Computed values

Calculations on pyrochlore Cd2Sb2O7 with DFT-r2SCAN yield an average volume per atom of 12.4 Å³ per atom.

With r²SCAN+rVV10, we obtain for NbOI2 (C2, #5) an average volume per atom of 27.1 Å³ per atom.

With r²SCAN+U, we obtain for SrCr(AsO4)2 (C2/m) an average volume per atom of 13.3 Å³ per atom.

With DFT-r2SCAN, we obtain for LiFeAs (P4/nmm, #129) an average volume per atom of 15.7 Å³ per atom. Experiment gives it a volume of 14.94 Å³/atom (100 K, diffraction).

With DFT-r2SCAN, we obtain for Cu3VO6 (Cmc21) an average volume per atom of 12.5 Å³ per atom.

With r²SCAN+rVV10, we obtain for PbC4NH5S2 (P-1, #2) an average volume per atom of 12.3 Å³ per atom. As measured, PbC4NH5S2 (P-1) has a volume of 12.70 Å³/atom (diffraction).

With r²SCAN+U, we obtain for LiCoF4 (P21/c) an average volume per atom of 10.7 Å³ per atom. In experiments on LiCoF4 (P21/c), the volume is 10.65 Å³/atom (diffraction).

Calculations on Ag3SbO4 (P4122, #91) with DFT-r2SCAN yield an average volume per atom of 13.9 Å³ per atom.

With DFT-r2SCAN, we obtain for K3BiO4 (P-1, #2) an average volume per atom of 18.9 Å³ per atom. Measurements on it find a volume of 18.71 Å³/atom (diffraction).

With r²SCAN+rVV10, we obtain for Ba2SiTe4 (P21/m, #11) an average volume per atom of 37.1 Å³ per atom.

With r²SCAN+rVV10, we obtain for Rb2NaAlAs2 (Ibam, #72) an average volume per atom of 28.4 Å³ per atom.

Calculations on Nd2MgIrO6 (P21/c, #14) with DFT-r2SCAN yield an average volume per atom of 12.1 Å³ per atom.

Calculations on Ba2FeUO6 (Fm-3m, #225) with r²SCAN+U yield an average volume per atom of 14.7 Å³ per atom. As measured, it has a volume of 14.61 Å³/atom (diffraction).

Calculations on Li2CoGeS4 (Pc, #7) with DFT-r2SCAN yield an average volume per atom of 19.8 Å³ per atom.

Calculations on Sr4GeS5 (I4) with r²SCAN+rVV10 yield an average volume per atom of 26.2 Å³ per atom.

With r²SCAN+U, we obtain for double perovskite Ca2FeOsO6 an average volume per atom of 11.4 Å³ per atom.

With r²SCAN+rVV10, we obtain for NaSmTe2 (R-3m, #166) an average volume per atom of 32.1 Å³ per atom.

With DFT-r2SCAN, we obtain for Li7SbO6 (R3, #146) an average volume per atom of 9.2 Å³ per atom. Measurements on it find a volume of 9.05 Å³/atom (diffraction).

Calculations on Li5CrCl8 (Cmmm, #65) with r²SCAN+U yield an average volume per atom of 19.0 Å³ per atom.

With r²SCAN+rVV10, we obtain for Ga2CrS4 (P-1, #2) an average volume per atom of 20.1 Å³ per atom.

Calculations on KNaS (Pnma, #62) with DFT-r2SCAN yield an average volume per atom of 24.9 Å³ per atom.

Calculations on TlGdS2 (R-3m, #166) with r²SCAN+rVV10 yield an average volume per atom of 26.3 Å³ per atom.

With r²SCAN+rVV10, we obtain for Ba3Al2S6 (C2/c, #15) an average volume per atom of 26.7 Å³ per atom.

Calculations on pyrite-type CuSe2 with DFT-r2SCAN yield an average volume per atom of 19.2 Å³ per atom. Experimentally, CuSe2 (Pnnm) has a volume of 20.40 Å³/atom (diffraction).

With DFT-r2SCAN, we obtain for MnRhAs (P-62m, #189) an average volume per atom of 15.0 Å³ per atom. Experimentally, it has a volume of 15.02 Å³/atom (diffraction).

With DFT-r2SCAN, we obtain for V2O5 (C2/m, #12) an average volume per atom of 12.8 Å³ per atom. Experiment gives V2O5 (C2/m) a volume of 12.42 Å³/atom (diffraction).

Calculations on FeScF6 (R-3, #148) with r²SCAN+U yield an average volume per atom of 14.0 Å³ per atom.

Calculations on BaDyCuTe3 (Cmcm) with r²SCAN+rVV10 yield an average volume per atom of 30.7 Å³ per atom.

With DFT-r2SCAN, we obtain for GaAl2As3 (Cc, #9) an average volume per atom of 22.9 Å³ per atom.

Calculations on La4NiO8 (Cmmm, #65) with r²SCAN+U yield an average volume per atom of 13.8 Å³ per atom.

With DFT-r2SCAN, we obtain for MnRhP (P-62m) an average volume per atom of 13.4 Å³ per atom.

Calculations on BaLaCuTe2Se (Cmcm, #63) with r²SCAN+rVV10 yield an average volume per atom of 30.7 Å³ per atom.